Calculated properties

compound, symmetry, functional, remark, result, measured
Ag2InGaTe4, "I-4, no. 82", HSE06 hybrid DFT, -, calculated least direct gap 1.13 eV; calculated band gap with spin-orbit coupling 0.90 eV, "AgGa0.5In0.5Te2 (alloy, I-42d): band gap 1.12 eV (film, 295 K, optical absorption edge), band gap 1.16 eV (film, 295 K, optical absorption edge)"
zircon-type GdVO4, -, r²SCAN+U, -, calculated least direct gap 3.41 eV; calculated band gap with spin-orbit coupling 3.41 eV, -
CuCdAlS3, "C222, no. 21", HSE06 hybrid DFT, -, calculated least direct gap 2.34 eV; calculated band gap with spin-orbit coupling 2.33 eV; density 3.99 g/cm³; energy above competing phases 24 meV/atom, -
InNbO4, "C2/m, no. 12", HSE06 hybrid DFT, -, calculated least direct gap 5.46 eV; density 5.31 g/cm³; energy above competing phases 21 meV/atom, -
CdAlSbTe, "Pmn21, no. 31", HSE06 hybrid DFT, -, calculated least direct gap 1.84 eV, -
Na4SeS, "P4/mmm, no. 123", HSE06+D3, -, calculated least direct gap 3.43 eV; calculated band gap with spin-orbit coupling 3.33 eV; density 2.47 g/cm³; energy above competing phases 4 meV/atom, -
X2-Sc2SiO5, -, HSE06 hybrid DFT, -, calculated least direct gap 6.45 eV, -
NaCr3O8, "C2/m, no. 12", HSE06 hybrid DFT, -, calculated least direct gap 3.37 eV; density 3.15 g/cm³; energy above competing phases 24 meV/atom, -
Sr2HgZn2(PO4)2(TeO3)2, P21/c, HSE06 hybrid DFT, -, calculated least direct gap 4.68 eV, -
PbGeSe2, Pmc21, HSE06 hybrid DFT, -, calculated least direct gap 0.94 eV; calculated band gap with spin-orbit coupling 0.28 eV, -
hexagonal antiperovskite Ba3SbN, "P63/mmc, no. 194", HSE06 hybrid DFT, -, calculated least direct gap 1.48 eV; calculated band gap with spin-orbit coupling 1.34 eV, -
Hg4CdS5, "I-4m2, no. 119", r²SCAN+rVV10, -, calculated least direct gap 0.08 eV, -
Ba2CrMoO6, "I4/mmm, no. 139", r²SCAN+U, -, calculated least direct gap 0.82 eV, -
BaRu2O6, "P-31m, no. 162", HSE06 hybrid DFT, -, calculated least direct gap 2.29 eV; density 5.42 g/cm³; energy above competing phases -47 meV/atom, -
LiGe2N3, "Cmc21, no. 36", HSE06 hybrid DFT, -, calculated least direct gap 4.38 eV; calculated band gap with spin-orbit coupling 4.38 eV, "band gap 3.9 eV (powder, diffuse reflectance), band gap 4.16 eV"
HgGa4Sb4Te, "R3m, no. 160", HSE06 hybrid DFT, -, calculated least direct gap 0.56 eV; calculated band gap with spin-orbit coupling 0.28 eV, -
Sr4BiTaV6O22, "P1, no. 1", HSE06 hybrid DFT, -, calculated least direct gap 1.66 eV, -
Bi4O7, "P-1, no. 2", HSE06 hybrid DFT, -, calculated least direct gap 2.32 eV, "band gap 1.82 eV (powder, UV-vis diffuse reflectance)"
B6P, "R-3m, no. 166", HSE06 hybrid DFT, -, calculated least direct gap 3.49 eV, -
RbInMo2O8, P-3m1, HSE06 hybrid DFT, -, calculated least direct gap 5.85 eV; density 3.72 g/cm³; energy above competing phases -52 meV/atom, -
cubic Pb2ScTaO6, Fm-3m, HSE06 hybrid DFT, -, calculated least direct gap 3.65 eV; calculated band gap with spin-orbit coupling 3.26 eV, -
SrCa2CdO4, Cmmm, HSE06 hybrid DFT, -, calculated least direct gap 4.56 eV, -
Pb3O4, P42/mbc, HSE06 hybrid DFT, -, calculated least direct gap 2.18 eV; calculated band gap with spin-orbit coupling 2.04 eV, band gap 2.14 eV (red lead)
SrGeO3, "Pm-3m, no. 221", HSE06 hybrid DFT, -, calculated least direct gap 2.80 eV; density 6.32 g/cm³; energy above competing phases 123 meV/atom, "smallest direct gap 3.5 eV (cubic perovskite); SrGeO3 (triclinic, P-1): density 4.47 g/cm³ (direct density measurement)"
Nd6OsO12, "R-3, no. 148", HSE06 hybrid DFT, 4f levels left out, calculated least direct gap 1.44 eV, -
Sc6WO12, R-3, HSE06 hybrid DFT, -, calculated least direct gap 4.84 eV; calculated band gap with spin-orbit coupling 4.61 eV, -
ilmenite-type CoTiO3, -, r²SCAN+U, -, calculated least direct gap 2.91 eV, -
Tl4Si5O12, "C2/c, no. 15", PBE0, -, calculated least direct gap 4.84 eV; density 5.23 g/cm³; energy above competing phases -21 meV/atom, -
In2SiS3, "P-1, no. 2", HSE06 hybrid DFT, -, calculated least direct gap 2.08 eV, -
Pb6SiO8, "F-43m, no. 216", HSE06 hybrid DFT, -, calculated least direct gap 3.41 eV, -
pyrochlore Er2Hf2O7, -, HSE06 hybrid DFT, 4f levels left out, calculated least direct gap 4.44 eV, -
Y2Se2S, "Immm, no. 71", HSE06 hybrid DFT, -, calculated least direct gap 2.33 eV; calculated band gap with spin-orbit coupling 1.78 eV, -